Calculated properties

We ran DFT (PBE) on Pd1 Pt1 V6 (space group P4/mmm, No. 123) and found that its volume is 13.9 Å³ per atom.
When As1 La2 N1 (space group P3m1, No. 156) is calculated with DFT-LDA, the volume is 27.7 Å³ per atom.
We ran AM05 on CsCl-type TiZn and found that its volume is 14.9 Å³ per atom.
When Ga4 S1 Se2 Te1 (space group P3m1, No. 156) is calculated with PBE+D3(BJ), the volume is 25.1 Å³ per atom.
When Li2 Nb1 O6 Ta1 (space group C2/c, No. 15) is calculated with MACE-MPA-0+D3(BJ) (machine-learned potential), the volume is 12.0 Å³ per atom.
When ordered W<sub>0.5</sub>Mo<sub>0.5</sub>O<sub>3</sub> (space group P4/n, No. 85) is calculated with r2SCAN meta-GGA, the volume is 13.6 Å³ per atom.
When Al1 As1 Ga1 Sb1 (space group Pmm2, No. 25) is calculated with PBE+D3(BJ), the volume is 26.0 Å³ per atom.
When ordered Sn<sub>0.5</sub>Ge<sub>0.5</sub>Te (space group P2/m, No. 10) (P2/m ordering) is calculated with SevenNet-l3i5 (machine-learned potential), the volume is 30.1 Å³ per atom.
We ran r2SCAN meta-GGA on Cs3AgS (space group P63/mmc) and found that its volume is 54.4 Å³ per atom.
When Nb2 O8 Ti1 V1 (space group Pmmm, No. 47) is calculated with DFT (PBEsol), the volume is 10.9 Å³ per atom.
When Al4 N1 P1 Sb2 (space group R3m, No. 160) (at p = 1 GPa) is calculated with PET-OMat-S (machine-learned potential), the volume is 21.9 Å³ per atom.
We ran DFT (PBE) on Ni1 P2 V3 (space group Pm, No. 6) and found that its volume is 12.2 Å³ per atom.
We ran PET-OMAD-S (machine-learned potential) on ordered Sc<sub>0.5</sub>In<sub>0.5</sub>N (space group Pna2<sub>1</sub>, No. 33) and found that its volume is 14.8 Å³ per atom.
When Co2 O4 Pb1 Pd1 (space group P2/m, No. 10) (-1.5% [010] uniaxial strain) is calculated with PET-OMat-S (machine-learned potential), the volume is 11.6 Å³ per atom.
When Bi2 O8 Sb1 Ta1 (space group Cm, No. 8) is calculated with DFT (PBEsol), the volume is 13.6 Å³ per atom.
When Co1 Ni1 Si8 V2 (space group R3m, No. 160) (+2% biaxial strain parallel to (0001)) is calculated with PET-MAD-S 1.6 (machine-learned potential), the volume is 14.2 Å³ per atom.
When Cu6InBi (space group Pmm2) (+3% biaxial strain in the (001) plane) is calculated with DFT (PBE), the volume is 15.8 Å³ per atom.
We ran DFT (PBEsol) on CdZn3S3Se (space group R3m) (-0.5% uniaxial strain along [0001]) and found that its volume is 21.3 Å³ per atom.
We ran MACE-MPA-0 (machine-learned potential) on Nb1 P1 (space group I4<sub>1</sub>md, No. 109) (-0.5% biaxial strain parallel to (001)) and found that its volume is 15.5 Å³ per atom.
When Cu1 Pd1 Pt1 Sn1 (space group F-43m, No. 216) is calculated with SevenNet-l3i5 (machine-learned potential), the volume is 16.0 Å³ per atom.
When tetragonal BaTiO<sub>3</sub> (space group P4mm, No. 99) (at p = 5 GPa) is calculated with DFT (PBE), the volume is 12.9 Å³ per atom. In the lab, BaTiO3 (P4mm) at ambient pressure shows a volume of 12.86 Å³/atom (diffraction).
We ran CHGNet 0.3.0 (machine-learned potential) on Co3 Fe1 (space group Pmm2, No. 25) (+0.5% biaxial strain parallel to (001)) and found that its volume is 11.0 Å³ per atom.
We ran PET-OMat-S (machine-learned potential) on Ge1 N4 Sn1 Zn2 (space group Pc, No. 7) (+1% [100] uniaxial strain) and found that its volume is 12.9 Å³ per atom.
We ran DFT (PBE) on ordered Cd<sub>0.5</sub>Zn<sub>0.5</sub>S (space group P-4m2, No. 115) (-1% biaxial strain parallel to (110)) and found that its volume is 22.8 Å³ per atom.
When Ge2 Pd1 Sr1 Zn1 (space group I-4m2, No. 119) (+3% [100] uniaxial strain) is calculated with DFT (PBEsol), the volume is 19.7 Å³ per atom.
When As1 O1 Sb1 Zn1 (space group P4/nmm, No. 129) (at p = 6 GPa) is calculated with SevenNet-0 (machine-learned potential), the volume is 16.8 Å³ per atom.
When Br2 Te1 (space group P4<sub>2</sub>/mnm, No. 136) is calculated with r²SCAN+D3(BJ), the volume is 42.4 Å³ per atom.
When Al1 La2 Ni1 O6 (space group P4/mmm, No. 123) (at p = 5 GPa) is calculated with DFT (PBE), the volume is 10.9 Å³ per atom.
We ran DFT (PBEsol) on cubic Sr<sub>2</sub>NiMoO<sub>6</sub> and found that its volume is 11.9 Å³ per atom. Measurements on Sr2NiMoO6 (I4/m) find a volume of 12.16 Å³/atom (diffraction).
When Bi2 O6 Pb1 Sn1 (space group Pmm2, No. 25) is calculated with DFT (PBEsol), the volume is 16.7 Å³ per atom.
When S3 Sb2 (space group C2/m, No. 12) (-1.5% biaxial strain parallel to (001)) is calculated with vdW-DF-C09, the volume is 22.8 Å³ per atom. In experiments on unstrained S3 Sb2 (Pnma), the volume is 24.25 Å³/atom (diffraction).
When Cu3As (space group P63/mmc) is calculated with DFT (PBEsol), the volume is 13.5 Å³ per atom. In the lab, Cu3As (P-3c1) shows a volume of 13.48 Å³/atom (diffraction).